Calculated properties

CaSb2Zn2(0 1 0) (Amm2, #38), 12.9 Å thick layer
functional: DFT-PBEsol
calculated E_gap: 0.00 eV
measured: bulk CaSb2Zn2 (P-3m1): band gap 0.26 eV (polycrystal, thermal gap from the Seebeck maximum)